Calculated properties

W₂MoTaN₄ [#156], (112̄0)-oriented surface, film 4.3 angstroms in thickness / DFT-r2SCAN (remark: doubtful: it includes the strain energy of another functional's geometry) / γ_surf: 2.8 J/m2
Ga3AlO6 [R3], Cd substituting for Al, 1 in 4 / DFT-PBE (remark: doubtful) / total spin magnetic moment of the cell: 1 μ_B
LaSi₂NbO₈ [#119], (100)-oriented surface, film 6.9 angstroms in thickness / DFT-r2SCAN / calculated direct gap E_g,dir: 2.963 eV
Ga₃Al₂P₄As [#8] / DFT-PBE / reciprocal of the direction-averaged inverse hole effective mass: 0.274 m_e
KNaTe [#62], (001)-oriented surface, film 13.9 angstroms in thickness / HSE06@PBE / E_vac − E_CBM: 1.5 eV
β-Sn3N4 [P63/m], (0001) surface, 3.4 Å film / DFT-r2SCAN / E_vac − E_CBM: 4.8 eV
ordered Sn₀.₅Ge₀.₅ [#51], (100)-oriented surface, 4.3 Å slab, dangling bonds saturated with H / DFT (LDA) / calculated direct gap E_g,dir: 1.713 eV
HfNb₂Mo₃N₆ [#189] / PET-OMat-S (machine-learned potential) / formation energy: -0.8 eV atom⁻¹
alpha-potassium bifluoride [#140] / DFT-PBEsol / formation energy: -2.3 eV atom⁻¹ [observed: formation enthalpy = -927.8 kJ/mol (298.15 K, evaluated thermochemical table)]
AlGa2P3O12 [C2] / DFT-PBE / formation energy referenced to the P3121 phases of GaPO₄ and AlPO₄: 0.478 meV per atom
TaW2N3 [R32], Ti substituting for Ta, under +2% of biaxial strain in the (0001) plane, 1 in 4 / PET-OMAD-S (machine-learned potential) / substitution energy E_sub: -1.8 eV
ScTiN₂ [#123], point defect Al_{Sc}, 1 of 8 replaced / SevenNet-l3i5 (machine-learned potential) / substitution energy E_sub: 1.7 eV